| Formula | Symmetry | System | Method | Remark | Result | measured |
|---|---|---|---|---|---|---|
| Al2 C6 Ta7 Ti1 | P3m1, #156 | under biaxial strain of -1.5% in the (0001) plane | GGA-PBEsol | - | electronic density of states near the Fermi level (within about 0.4 eV) 0.247 states/eV per atom; energy relative to the unstrained structure 9.494 meV per atom; mean in-plane stress σ_∥ (positive = tensile) -8.040 GPa | - |
| wurtzite aluminum arsenide | - | - | r²SCAN | - | directionally averaged hole effective mass (harmonic mean) 0.328 mₑ; isotropic shear modulus μ (Hill approximation) 44.01 GPa; Hill-averaged Young's modulus 110.8 GPa; C11 141.2 GPa; C12 51.39 GPa | AlAs (F-43m): shear modulus 42.4 GPa, Young's modulus 116 GPa |
| antifluorite lithium telluride | Fm-3m, #225 | - | GGA-PBE | - | lowest optical phonon frequency at Γ (imaginary shown as negative) 246.6 cm^-1 | - |
| α-gallium orthoarsenate | - | +2% (0001) biaxial strain, out-of-plane dimension fixed | HSE06@PBE | - | calculated band-gap energy 4.82 eV | - |
| Ge2 Pt3 Zn3 | R3m, #160 | - | PET-OMAD-S (machine-learned potential) | - | formation enthalpy -0.24 eV/atom | - |
| zirconium nitride fluoride | P4₂/mmc, #131 | - | GGA-PBE | doubtful: it includes the strain energy of another functional's geometry | ΔE relative to the F-43m configuration 277.0 meV per atom | - |
| SnSiO4 | Cmmm | +1% biaxial strain in the (001) plane | GGA-PBEsol | - | longest Si bond length in the first coordination shell 1.863 Å; lattice strain perpendicular to the (001) planes -0.647 % | - |
| In4SeS3 | P3m1 | - | PBE+D3(BJ) | - | formation enthalpy -0.55 eV/atom | - |
| L21 AuAgZn₂ | - | - | r2SCAN+D3(BJ) | - | average volume per atom 15.3 Å³/atom | volume 15.60 Å³/atom (diffraction) |
| HfSeTe | P3m1 | - | rev-vdW-DF2 | - | average volume per atom 28.1 Å³/atom | - |
| strontium titanium oxide | Amm2, #38 | +3% uniaxial deformation along [001] | PET-MAD-S 1.6 (machine-learned potential) | - | average volume per atom 12.2 Å³/atom | unstrained SrTiO3 (Pm-3m): volume 11.91 Å³/atom (diffraction) |
| HoPtBi | F-43m | - | WC | not the ground state | magnetic moment per atom 1.26 Bohr magnetons per atom | - |
| alpha-quartz silicon dioxide | - | - | SevenNet-0 (machine-learned potential) | - | bulk modulus 34 GPa | bulk modulus 37 GPa (quartz, 298 K) |
| Ge1 Sn2 Te3 | P-3m1, #164 | under biaxial strain of +2% in the (11-20) plane | r²SCAN | doubtful | energy relative to the unstrained structure 7.427 meV per atom | - |
| ordered AlP₀.₅As₀.₅ | R3m, #160 | - | GGA-PBEsol | - | average volume per atom 21.7 Å³/atom | - |
| Lu1 O8 Ta2 Y1 | P2, #3 | - | GGA-PBEsol | - | shortest O–neighbor distance in the first coordination shell 1.874 Å; longest O bond length in the first coordination shell 1.986 Å | - |
| Mo1 S3 Se3 W2 | Cm, #8 | - | GFN1-xTB (tight binding) | - | average volume per atom 18.0 Å³/atom | - |
| ordered Sc₀.₈Ga₀.₂N | R-3m, #166 | constrained to the Sc₄InN₅ lattice | GGA-PBE | - | calculated band-gap energy 0.45 eV | - |
| rutile molybdenum dioxide | - | at 5 GPa | GGA-PBE | - | lattice parameter a 4.626 Å; unit cell dimension c 3.181 Å; crystal density 6.241 g/cc; average nearest-neighbor distance 1.994 Å; average distance from the Mo site to its 6 nearest neighbors 2.025 Å | MoO2 (P21/c) at ambient pressure: density 6.47 g/cm³ (given as specific gravity); MoO2 (P42/mnm) at ambient pressure: a = 4.847, c = 2.814 Å (diffraction) |
| Cd1 O6 Pt1 Sr3 | R-3c, #167 | constrained to the Sr₃MgPtO₆ lattice | GGA-PBE | - | CBM effective mass 0.40 mₑ | - |
| wurtzite aluminum nitride | - | -0.8% uniaxial deformation along [11-20] | PET-MAD-S 1.6 (machine-learned potential) | - | energy relative to the unstrained structure 0.650 meV per atom; applied uniaxial stress (σ > 0 for tension) -2.609 GPa | - |
| C14 Laves phase TaCo₂ | - | in the ferromagnetic phase | GGA-PBE | - | electronic density of states near the Fermi level (within about 0.4 eV) 1.433 states/eV per atom; spin polarization around the Fermi energy -8.15 %; largest on-site spin moment 0.627 Bohr magnetons | - |
| Li1 S6 W3 | P-3m1, #164 | - | PBE+D3(BJ) | - | formation enthalpy -0.73 eV/atom | - |
| Hf1 La1 Li1 O6 Ti1 | F-43m, #216 | - | GGA-PBEsol | doubtful | directionally averaged hole effective mass (harmonic mean) 1.401 mₑ | - |
| Ba2 O6 Pb1 Sn1 | Fm-3m, #225 | - | WC | - | average volume per atom 15.3 Å³/atom | - |
| RbLaS2 | R-3m | +2.4% biaxial strain in the (10-10) plane | rev-vdW-DF2 | - | calculated band-gap energy 2.53 eV | RbLaS2 (R-3m): band gap 3.84 eV (doped, band edge in photoluminescence excitation) |
| indium monosulfide | P-6m2, #187 | - | PBE+D3(BJ) | - | lowest optical phonon frequency at Γ (imaginary shown as negative) 23.33 cm^-1 | - |
| Al1 La5 O9 | R3, #146 | - | SevenNet-l3i5+D3(BJ) (machine-learned potential) | - | lowest optical phonon frequency at Γ (imaginary shown as negative) 41.68 cm^-1 | - |
| Ti4TaGa4Al | C2/m | -2% uniaxial strain along [001] | GGA-PBE | - | lattice parameter a 8.998 Å; unit cell dimension b 4.034 Å; unit cell dimension c 8.767 Å; crystal density 7.080 g/cc; average nearest-neighbor distance 2.774 Å; shortest Ti–neighbor distance in the first coordination shell 2.751 Å | - |
| Hg1 Na1 Sb1 | P6₃/mmc, #194 | - | GGA-PBEsol | - | formation enthalpy -0.22 eV/atom | - |
| ordered InTe₀.₅Se₀.₅ | R3m, #160 | - | r2SCAN+D3(BJ) | - | directionally averaged hole effective mass (harmonic mean) 0.164 mₑ | - |
| B5 C1 Ce1 | P4mm, #99 | - | GGA-PBE | - | average volume per atom 9.5 Å³/atom | - |